First-principles data

- K2Ga4O7 [P2_1/c]: r²SCAN+rVV10 net magnetic moment 0.00 μB/atom
- GdNi2Hg (001) surface [Pmma]: RPBE adsorption energy of H by RPBE -0.09 eV, adsorption energy of O by RPBE -1.35 eV, adsorption energy of H less that of O by RPBE 1.26 eV
- Ca2Al3Sn (10-11) surface [R-3m]: r2SCAN surface energy 0.94 J/m2
- scheelite-type RbIO4: r2SCAN bulk modulus 23 GPa
- InAlO3 [P6_3/mmc]: r²SCAN+rVV10 formation energy -2.61 eV/atom
- Sc4TlAl (11-24) surface [P-6m2]: r2SCAN work function 3.71 eV
- Mg4TeSe3 [P-43m]: HSE06 computed least direct gap 3.02 eV, computed band gap with spin-orbit coupling 2.82 eV
- SmRh4Sn6 [I-42m]: r2SCAN bulk modulus 120 GPa
- KV4O10 [Cmcm]: r2SCAN (remark: the magnetic order is undecided) largest atomic moment 0.24 μB, magnetisation 0.00 T, size of the spin polarisation at Fermi level 0.00 %, lead of parallel spins over the best other order -1 meV per magnetic atom
- BaPtP (110) surface [P2_13]: RPBE adsorption energy of O by RPBE -0.49 eV, adsorption energy of C by RPBE 3.02 eV, adsorption energy of C less that of O by RPBE 3.512 eV
- Ba5ZnIr4O18 [P1]: r2SCAN volume 15.4 Å³/atom
- In2Te3 [Imm2]: the study of doping limits (r²SCAN+rVV10, against HSE06's band edges) n-type doping limit below the conduction-band bottom -0.06 eV, p-type doping limit above the valence-band top -0.24 eV
- DyTiSi [P4/nmm], neutral Ti vacancy: r2SCAN (remark: 4f moments left out) change of the net moment by a vacancy 1.07 μB
- Pt6B [C2/c]: r2SCAN bulk modulus 248 GPa
- WBe8Sn3Si4P16 [I-4]: r2SCAN density 3.50 g/cm³, energy above competing phases 91 meV/atom, cohesive energy 4.08 eV/atom
- TlInSe2 [I4/mcm]: HSE06+D3 computed least direct gap 0.93 eV, computed band gap with spin-orbit coupling 0.72 eV, density 7.46 g/cm³, energy above competing phases -48 meV/atom; vs lab value: smallest direct gap = 1.36 eV (TlSe type, single crystal, forbidden direct transition, extrapolated to zero pressure, optical absorption), band gap = 1.22 eV (single crystal, 300 K, indirect), density = 7.18 g/cm³ (tetragonal, single crystal, 293 K)
- LiZnSb (110) surface [F-43m]: r2SCAN ionization energy 3.98 eV
- Sr2Sn(OH)8 [P2_1/c]: an estimate of Ce³⁺'s light (r²SCAN+U ΔSCF and a learned potential's force constants, scaled to measurement) estimated energy of Ce³⁺'s 5d-4f emission 3.41 eV
- NaCN2H [Pbcm]: PBE0 formation energy -0.28 eV/atom
- MgAs2O6 [P-31m]: HSE06 computed band gap 5.47 eV
- La8Sc7RhO24 [P-1], (1-10) surface: r2SCAN surface energy 1.31 J/m2
- Cd2GeTe4 [I-4]: r2SCAN density 5.68 g/cm³, energy above competing phases 8 meV/atom, cohesive energy 2.49 eV/atom
- CaAl2O4 [P2_1], ion: H, by: interstitial, directions: 1: r²SCAN (on a learned potential's structures, which DFT didn't relax again where its forces were small, with any size correction from that potential's own relaxations) migration barrier for interstitial H along the easiest path 0.856 eV
- Sr5Ca3Si4 [Pm]: r2SCAN density 2.99 g/cm³, energy above competing phases 4 meV/atom, cohesive energy 3.35 eV/atom